| formula | symmetry | system | method | result | measured |
|---|---|---|---|---|---|
| TiBiFe2O6 | R3, No. 146 | at 3 GPa | PBE | unit-cell edge length a 5.310 Å; c-axis length 14.19 Å; ρ 6.677 g/cm^3; mean nearest-neighbour distance 1.993 Å | - |
| AuCu2 | P-3m1 | -2% uniaxial strain along [0001] | LDA | unit-cell edge length a 2.738 Å; c-axis length 6.079 Å; ρ 13.64 g/cm^3; mean nearest-neighbour distance 2.496 Å; shortest Cu–X distance (X in the first shell) 2.420 Å; longest Cu–neighbour distance in the first coordination sphere 2.738 Å | - |
| LuCrSn4 | Cmmm, No. 65 | - | PBE | unit-cell edge length a 4.449 Å; cell length b 29.39 Å; c-axis length 4.493 Å | - |
| Pu2C3-type Y2C3 | - | -1% uniaxial strain along [111] | PBEsol | unit-cell edge length a 8.141 Å; ρ 5.266 g/cm^3; mean nearest-neighbour distance 1.795 Å; shortest C–X distance (X in the first shell) 1.339 Å; longest C–neighbour distance in the first coordination sphere 1.339 Å; average transverse strain 0.395 % | Y2C3 (Pu2C3 type, I-43d): density 5.09 g/cm³ (X-ray density; prepared at 70 kbar, 1300 C, X-ray diffraction); unstrained Y2C3 (I-43d): a = 8.234 Å |
| β-SiC | - | +1% biaxial strain in the (111) plane | PBEsol | unit-cell edge length a 4.385 Å; ρ 3.159 g/cm^3; mean nearest-neighbour distance 1.890 Å; shortest C–X distance (X in the first shell) 1.890 Å; longest C–neighbour distance in the first coordination sphere 1.902 Å; strain component in the direction normal to (111) -0.210 % | unstrained SiC (β, F-43m): density 3.2 g/cm³ (powder); unstrained SiC (β, cubic, F-43m): a = 4.36 Å (300 K) |
| mitrofanovite Pt3Te4 | R-3m | +1.6% biaxial strain in the (0001) plane | PBE+D3(BJ) | unit-cell edge length a 4.069 Å; c-axis length 34.19 Å; ρ 11.13 g/cm^3; mean nearest-neighbour distance 2.665 Å; shortest Te–X distance (X in the first shell) 2.633 Å; longest Te–neighbour distance in the first coordination sphere 2.708 Å | unstrained Pt3Te4 (trigonal layered mitrofanovite, R-3m): a = 3.99, c = 35.4 Å (single crystal, hexagonal setting, synchrotron X-ray diffraction) |
| Ag5HgSbO6 | P-31c, No. 163 | - | PBE | unit-cell edge length a 6.023 Å; c-axis length 12.48 Å; ρ 8.116 g/cm^3; mean nearest-neighbour distance 2.131 Å | - |
| SiO2 | I4/mmm, No. 139 | - | r2SCAN | unit-cell edge length a 8.941 Å; c-axis length 5.233 Å; ρ 1.908 g/cm^3; mean nearest-neighbour distance 1.603 Å | SiO2 (low-tridymite): density 2.26 g/cm³ (298 K) |